zirconium orthosilicate (ZrSiO$_{4}$) in I4$_{1}$/amd by vdW-DF-cx → volume 11.0 Å³/atom; vs experiment: volume = 10.91 Å³/atom (diffraction)
Rb$_{2}$TaF$_{4}$ (rubidium tantalum fluoride) in I4/mmm, lattice fixed to that of Rb$_{2}$VF$_{4}$ by r2SCAN+D3(BJ) → calculated band gap 0.00 eV
TiGa intermetallic in Pnma by WC (remark: doubtful: it includes the strain energy of another functional's geometry) → energy relative to the P4/mmm structure 43.86 meV/atom
GeC in R-3m, -1.5% biaxial strain in the (10-10) plane by DFT (r2SCAN) → volume 12.0 Å³/atom
GePtO4 in Cmmm by DFT-PBEsol → volume 10.1 Å³/atom
ordered Sn$_{0.25}$Ge$_{0.75}$ in R3m, +0.5% isotropic strain within the (0001) plane by DFT (r2SCAN) → strain normal to the (0001) plane -0.200 %
KBeP (potassium beryllium phosphide) in P-6m2 by DFT-PBEsol → elastic constant C33 80.11 GPa, elastic constant C44 21.10 GPa, Poisson's ratio (Hill average) 0.200, longitudinal speed of sound in a polycrystal 6.688 km/s, transverse speed of sound in a polycrystal 4.096 km/s, elastic Debye temperature 493.0 K
CsLi$_{2}$BiBr$_{6}$ (cesium lithium bismuth bromide) in R-3, +1% (10-10) biaxial strain, out-of-plane dimension fixed by DFT-PBEsol (remark: without LO-TO splitting) → highest zone-center phonon frequency 251 cm-1
BaGeS2 in Pm by PET-OMAD-S (machine-learned potential) → formation energy -1.23 eV/atom
AlO$_{2}$Sb in C2/m by DFT (r2SCAN) → volume 12.8 Å³/atom
RbHg$_{2}$InSe$_{4}$ (rubidium mercury indium selenide) in I222 by r2SCAN+rVV10 → formation energy -0.67 eV/atom
Ba$_{2}$RuTlO$_{6}$ (barium ruthenium thallium oxide) in Fm-3m by DFT-PBEsol (remark: not the ground state) → net magnetic moment 0.30 μB/atom
AuCdAlTe$_{3}$ (gold cadmium aluminum telluride) in Cm by HISS → calculated smallest direct gap 1.110 eV
Ca$_{3}$AlO (calcium aluminum oxide) in Pm-3m, uniaxial [110] strain of +1%, laterally clamped by MACE-MPA-0 (machine-learned potential) (remark: without LO-TO splitting) → highest zone-center phonon frequency 260 cm-1
TaNbRu$_{3}$ intermetallic in Cmcm by SCAN+rVV10 → formation energy -0.27 eV/atom
SnPbSi2Te6 in P312 by hybrid DFT (HSE06) → calculated band gap 0.00 eV
Ca4AgAu3P4 in Imm2 by DFT-PBEsol → density of states within about 0.4 eV of the Fermi level 0.219 states/eV per atom, highest zone-centre vibration of the computed cell 329.7 cm⁻¹, energy of mixing from CaAuP and CaAgP in the P63/mmc structure 2.431 meV/atom
TaVMoRu intermetallic in P4mm by DFT (LDA) → formation energy -0.27 eV/atom
Li$_{2}$TlGaS$_{4}$ (lithium thallium gallium sulfide) in I-4, lattice fixed to that of Li$_{2}$TlGaSe$_{4}$ by DFT-PBEsol → lowest optical phonon at the zone centre (negative if imaginary) 80.19 cm⁻¹, mean electronic relative permittivity 5.751, long-wavelength refractive index (mean over directions) 2.398
BrI$_{2}$Li$_{2}$Na in I4/mmm by PET-OMat-S (machine-learned potential) → volume 27.5 Å³/atom
YSc$_{2}$GaN$_{4}$ (yttrium scandium gallium nitride) in Pmm2 by r2SCAN+rVV10 → hole mass (harmonic mean over directions) 1.447 m_e
rhombohedral perovskite AlBiO$_{3}$, +1.6% isotropic strain within the (11-20) plane by DFT-PBEsol → lowest optical phonon at the zone centre (negative if imaginary) 75.90 cm⁻¹, mean electronic relative permittivity 6.062, long-wavelength refractive index (mean over directions) 2.462
Ca3Sn2PbTe6 in C2/m, +1% biaxial strain in the (001) plane, other dimensions held by DD-r2SCANH+SOC → calculated smallest direct gap 0.250 eV
WVC2 in P-6 by PET-OMat-S (machine-learned potential) → formation energy 0.04 eV/atom